Computed values

Formula & Symmetry & experiment & Method & Remark & Result \\
\hline
rhombohedral WO₃ & R3̄c & WO3 (P21/c): formation enthalpy = -842.9 kJ/mol & r²SCAN & - & formation energy -2.3 eV/atom \\
cubic K₂YInCl₆ & Fm3̄m & - & r²SCAN+rVV10 & - & formation energy -2.1 eV/atom \\
monoclinic BiTaF₆ & C2/m & - & r²SCAN+rVV10 & - & ν_NQR of the highest-frequency ²⁰⁹Bi line 370.2 MHz \\
monoclinic SiBPF₁₀ & Cm & - & r²SCAN+rVV10 & - & density 2.25 g cm⁻³; cohesive energy (E_coh) 4.80 eV/atom \\
rhombohedral PtSnF₆ & R3̄ & - & G0W0@r²SCAN (with r²SCAN's spin-orbit coupling added) & - & calculated lowest direct G₀W₀ quasiparticle gap including SOC 3.69 eV; calculated Eg,dir − Eg (G0W0+SOC) 0.07 eV \\
rhombohedral InPb & R3̄m & - & GGA-PBEsol & - & electron-phonon-coupling-weighted log-average phonon energy 5.1 meV; defect-free London length λL 34 nm; superconducting coherence length in the clean limit 179 nm; Fermi-surface variation of the superconducting energy gap Δ 31 %; λ × mean-squared phonon energy 46 meV²; defect-free depairing current density jdp 49 MA/cm² \\
orthorhombic HoSI & Pmmn & - & derived from HSE06 and from r²SCAN's bands with HSE06's correction to the gap (with spin-orbit coupling) & 4f levels left out & calculated band gap with SOC 3.16 eV \\
cubic MnFe₃N & Pm3̄m & - & r²SCAN & - & maximum on-site magnetic moment 3.74 Bohr magnetons; magnetization 2.41 T; unsigned degree of spin polarisation at EF 69 %; lowest energy among non-FM spin configurations, referenced to FM 49 meV per magnetic atom \\
orthorhombic MgTiB₄ & Immm & - & r²SCAN & - & formation energy -0.6 eV/atom \\
orthorhombic Y₂O₂(CO₃) & Cmcm & - & HSE & - & net magnetization 0.0 μ_B/atom \\
Lu3Ru3SiAs2 & P-62m & - & r²SCAN & - & formation energy -1.1 eV/atom \\
AuBe5-type LuCu₅ & - & - & r²SCAN & - & r2SCAN plasma frequency 4.03 eV; ρph(77 K) from Ziman's formula with r2SCAN 4.10 uOhm cm; phonon-limited temperature coefficient of resistivity α (r2SCAN, 300 K) 0.35 % per K; Drude scattering time τ at room temperature 12.9 fs; resistivity anisotropy ρ_max/ρ_min (r2SCAN) 1; phonon-limited resistivity at room temperature along the most conductive direction (r2SCAN) 23.39 uOhm cm \\